Computed values

Crystal & Space group & System & Theory & Remark & Result & experiment \\
\hline
Ce$_2$ScLuO$_6$ (cerium scandium lutetium oxide) & No. 156 & - & HSEsol & - & maximum spin magnetic moment on a single atom 0.972 Bohr magnetons & - \\
Mn$_3$S$_2$Se & No. 119 & spins ferromagnetic & GGA-PBEsol & - & maximum spin magnetic moment on a single atom 4.189 Bohr magnetons & - \\
Cs$_2$RbMnF$_5$ (cesium rubidium manganese fluoride) & No. 127 & - & PBE+U & - & maximum spin magnetic moment on a single atom 4.610 Bohr magnetons & - \\
Hf2 Mo1 O8 Ti1 & P$\bar{4}$2m & - & GGA-PBE & - & maximum spin magnetic moment on a single atom 1.537 Bohr magnetons & - \\
cubic VSrO$_3$ & - & - & GGA-PBE & doubtful & maximum spin magnetic moment on a single atom 0.254 Bohr magnetons & - \\
Ni$_{15}$Al$_4$Ge (nickel aluminum germanide) & No. 123 & +2.25% shear strain between [110] and [001] & GGA-PBEsol & - & maximum spin magnetic moment on a single atom 0.241 Bohr magnetons; energy relative to the unstrained structure 2.390 meV per atom; shear stress σ$_s$ 3.108 GPa & - \\
TiBiAl$_2$O$_6$ (titanium bismuth aluminum oxide) & No. 146 & - & GGA-PBE & - & maximum spin magnetic moment on a single atom 0.667 Bohr magnetons & - \\
ferberite (WFeO$_4$) & - & spins ferromagnetic & HSE & - & maximum spin magnetic moment on a single atom 3.681 Bohr magnetons & WFeO4 (P2/c): ordered moment 4.75 μB (for Fe, at 30 K, by neutron diffraction, on a powder) \\
sarcopside-type Ni$_3$P$_2$O$_8$ & - & at 3 GPa & HSE & - & maximum spin magnetic moment on a single atom 1.750 Bohr magnetons & - \\
VOCl & No. 59 & - & r²SCAN+D3(BJ) & - & maximum spin magnetic moment on a single atom 1.876 Bohr magnetons & ordered moment 1.48 μB (orthorhombic, for V, 4 K) \\
Fe$_2$GaO$_4$ (iron gallium oxide) & No. 74 & +0.5% biaxial strain in the (100) plane & GGA-PBEsol & - & maximum spin magnetic moment on a single atom 3.582 Bohr magnetons; energy relative to the unstrained structure 0.410 meV per atom; average of the two in-plane principal stresses (tension taken as positive) 1.561 GPa & - \\
GdAu$_3$In$_3$ intermetallic & No. 59 & - & PBE+U & - & maximum spin magnetic moment on a single atom 6.950 Bohr magnetons & - \\
Sr$_2$Lu$_2$Mn$_4$O$_{11}$ (strontium lutetium manganese oxide) & No. 65 & - & r²SCAN & - & maximum spin magnetic moment on a single atom 3.710 Bohr magnetons & - \\
PbFe$_2$O$_4$ (lead iron oxide) & No. 9 & +2.25% shear strain between [010] and [001] & LDA & - & maximum spin magnetic moment on a single atom 3.696 Bohr magnetons & - \\
Ce2MnN2Cl2 & I4/mmm & +1% uniaxial strain along [001] & GGA-PBEsol & - & maximum spin magnetic moment on a single atom 0.495 Bohr magnetons; energy relative to the unstrained structure 0.099 meV per atom; uniaxial stress (tension positive) 0.380 GPa & - \\
Eu$_3$Sb$_5$O$_{12}$ & No. 217 & - & r²SCAN0 & - & maximum spin magnetic moment on a single atom 5.909 Bohr magnetons & - \\
K$_2$Ti$_4$Mn$_2$O$_{13}$ (potassium titanium manganese oxide) & No. 12 & - & r²SCAN & - & maximum spin magnetic moment on a single atom 2.830 Bohr magnetons & - \\
CoCl$_2$ (cobalt chloride) & - & atomically thin sheet, +2% uniaxial strain along a shortest lattice vector & GGA-PBE & - & maximum spin magnetic moment on a single atom 2.468 Bohr magnetons; energy relative to the unstrained structure 0.766 meV per atom; uniaxial stress (tension positive) 0.558 N/m & - \\
LaCeBr$_6$ (lanthanum cerium bromide) & No. 174 & - & GGA-PBE & - & maximum spin magnetic moment on a single atom 0.993 Bohr magnetons & - \\
rhombohedral FeBiO$_3$ & - & - & MS2 & - & maximum spin magnetic moment on a single atom 2.147 Bohr magnetons & ordered moment 3.7 μB (perovskite, for Fe, neutron diffraction) \\
KLaCrO$_3$ (potassium lanthanum chromium oxide) & No. 5 & +1.6% biaxial strain in the (001) plane & GGA-PBEsol & - & maximum spin magnetic moment on a single atom 2.486 Bohr magnetons; energy relative to the unstrained structure 4.695 meV per atom; average of the two in-plane principal stresses (tension taken as positive) 3.137 GPa & - \\
NaMnH$_3$ (sodium manganese hydride) & No. 221 & - & HSE & not the ground state & maximum spin magnetic moment on a single atom 4.194 Bohr magnetons & - \\
Cs2AgCrCl6 & P-3m1 & -1% uniaxial strain along [11-20] & GGA-PBE & - & maximum spin magnetic moment on a single atom 2.865 Bohr magnetons; energy relative to the unstrained structure 0.250 meV per atom; uniaxial stress (tension positive) -0.181 GPa & - \\
Nd$_2$O$_2$S & No. 164 & - & GGA-PBE & - & maximum spin magnetic moment on a single atom 2.816 Bohr magnetons & - \\